Calculated properties

monoclinic zirconium molybdenum telluride (ZrMo₃Te₈) [Pm] (P = 0.5 GPa) was studied in vdW-DF-cx, where its calculated VBM–CBM gap equals 0.00 eV.
Within SCAN, monoclinic Li₂GeS₃ (lithium metathiogermanate) [Cc] (shear strain of +3.38% between the [001] and [010] directions) (remark: doubtful: it includes the strain energy of another functional's geometry) is found to have a total energy per atom referenced to zero strain of 1.832 meV per atom.
Within GGA-PBE, tetragonal barium zirconium titanium oxide (Ba₂ZrTiO₆) [P4mm] (initial space group P4mm) is found to have an εs of 73.6.
Within PBE+U, monoclinic lithium bismuth vanadium oxide (LiBi₅V₄O₁₈) [Cm] is found to have a formation energy per atom of -2.07 eV/atom.
tetragonal rutile tin(IV) oxide ((001) plane strained biaxially by +1.6%, remaining dimensions unchanged) was studied in revTPSS, where its CBM effective mass equals 0.16 m_0. In the lab, unstrained SnO2 (P42/mnm) shows an electron mass of 0.3 m_e (density-of-states).
wurtzite aluminium nitride (shear strain of +1.12% between the [1-100] and [0001] directions) was studied in GGA-PBEsol, where its lowest zone-centre optic mode frequency (negative when imaginary) equals 235.5 cm⁻¹, its direction-averaged optical dielectric constant equals 4.564 and its orientationally averaged refractive index in the long-wavelength limit equals 2.136. In experiments on unstrained AlN (P63mc), the electronic permittivity is 4.6. In experiments on unstrained AlN (wurtzite, P63mc), the refractive index is 2.1 (at 555 nm, 300 K).
hexagonal lithium gold phosphide (Li₂AuP) [P6₃/mmc] (+1.2% biaxial strain parallel to (0001)) was studied in MACE-MPA-0 (machine-learned potential), where its V/N equals 15.9 Å3/atom.
Within GGA-PBEsol, trigonal PtSb₂ (platinum diantimonide) [P-3m1] is found to have a near-Fermi-level density of states (DOS, window half-width ≈ 0.4 eV) of 0.484 states/eV per atom.
tetragonal Ti-W-Mo-Al compound Ti₂WMoAl₁₂ [I4/mmm] was studied in EAM (force field) (remark: doubtful: it relaxed to a cell whose proportions differ from the given one's by over 8%), where its C44 equals 30.41 GPa.
A 2D slab of tungsten molybdenum sulfide (WMoS₄) (uniaxial Δa/a0 = -0.75%, with a the shortest lattice vector) was studied in HSE, where its electron affinity χ equals 3.96 eV.
HfPtS4 [P2/m] was studied in optB88-vdW (remark: doubtful: it includes the strain energy of another functional's geometry), where its formation energy per atom equals -1.13 eV/atom.
cubic titanium germanide (TiGe) [F-43m] was studied in revPBE (remark: without LO-TO splitting), where its ω_max(Γ) equals 238 cm⁻¹.
α-bismuth(I) iodide (initial structure: C2/m, variant 2) was studied in AM05 (remark: doubtful: it includes the strain energy of another functional's geometry), where its E − E(C2/m, form 1) equals 1.73 meV per atom.
NiIrCl6 [C2] (-1.5% uniaxial strain along [100]) was studied in DFT-LDA, where its V/N equals 18.9 Å3/atom.
Within LAK, cubic Bi (elemental bismuth) [Pm-3m] (P = 10 GPa) is found to have a V/N of 32.0 Å3/atom. In the lab, Bi (R-3m) at ambient pressure shows a volume of 34.99 Å³/atom (4 K, diffraction).
tetragonal Ni-Cu compound Ni₃Cu₄ [I4/mmm] was studied in r²SCAN (remark: doubtful: it includes the strain energy of another functional's geometry), where its formation energy per atom equals 0.03 eV/atom.
Within HSE06@PBE, CdZnSSe [P3m1] is found to have a calculated Eg (direct) of 2.206 eV. When Cd0.5Zn0.5S0.5Se0.5 (wurtzite, P63mc) is measured, the band gap is 2.45 eV (film, 300 K, optical transmission).
Within SevenNet-0 (machine-learned potential), trigonal cesium rubidium bromide (Cs₅RbBr₆) [P-3m1] is found to have a bulk modulus of 12 GPa.
Within GGA-PBE, K3SbTe4 [R3c] (-0.8% uniaxial strain along [11-20]) is found to have a V/N of 40.6 Å3/atom.
Within r²SCAN, orthorhombic SSeZn₂ [Pmn2₁] (-0.8% biaxial strain parallel to (010)) is found to have a total energy per atom referenced to zero strain of 1.095 meV per atom and a mean biaxial stress (tension positive) of -1.046 GPa.
Within rev-vdW-DF2, VSnPtSe6 [P3m1] is found to have a formation energy per atom of -0.42 eV/atom.
Within PET-OMat-S (machine-learned potential), monoclinic Co₂Pt₂SiSn₃ [Pm] (remark: without LO-TO splitting) is found to have an ω_max(Γ) of 278 cm⁻¹.
Within PBE+U, monoclinic terbium vanadium oxide (TbV₇O₁₂) [C2/m] is found to have a formation energy per atom of -2.59 eV/atom.
Within MACE-MPA-0 (machine-learned potential), β-tritin tetranitride is found to have a G_VRH of 36.56 GPa, a modulus of elasticity (Hill average) of 100.2 GPa, a relative energy vs. the P31c polymorph of -2.74 meV per atom, a VRH Poisson's ratio of 0.370, an empirically predicted hardness HV of 5.521 GPa and a longitudinal wave velocity of the polycrystalline aggregate of 5.561 km/s. In the lab, Sn3N4 (γ, spinel, Fd-3m) shows a shear modulus of 64 GPa (nanoindentation) and a Vickers hardness of 11 GPa.
orthorhombic tantalum vanadium carbide (Ta₂VC₃) [Immm] (-1.2% biaxial strain parallel to (100)) was studied in PET-MAD-S 1.6 (machine-learned potential), where its V/N equals 10.3 Å3/atom.
rhombohedral copper aluminum titanium oxide (CuAlTi₂O₆) [R3] was studied in r2SCAN+D3(BJ), where its V/N equals 9.7 Å3/atom.
GaBP2 [I212121] was studied in PET-OMat-S (machine-learned potential), where its G_VRH equals 79.20 GPa, its modulus of elasticity (Hill average) equals 190.9 GPa, its highest Γ-point phonon frequency of the simulation cell equals 665.3 cm⁻¹, its energy per atom referenced to the P-4m2 atomic arrangement equals -40.95 meV per atom, its VRH Poisson's ratio equals 0.205 and its empirically predicted hardness HV equals 11.96 GPa.
cubic perovskite strontium tin oxide (P = 4 GPa) was studied in WC, where its CBM effective mass equals 0.18 m_0.
Ta2W2CN [P2/m] (+1.5% uniaxial strain along [100]) was studied in r²SCAN, where its V/N equals 13.0 Å3/atom.
Within GGA-PBE, monoclinic barium nickel copper phosphide (BaNiCu₉P₄) [C2/m] is found to have a formation energy per atom of -0.27 eV/atom.
Within r²SCAN, tetragonal magnesium lanthanum lutetium oxide (MgLaLuO₄) [I4mm] (P = 9 GPa) is found to have a dilatation ΔV/V of -5.062 %.
Within PBE+U, tetragonal europium titanium oxide (Eu₄Ti₃O₁₀) [I4/mmm] is found to have a V/N of 12.9 Å3/atom.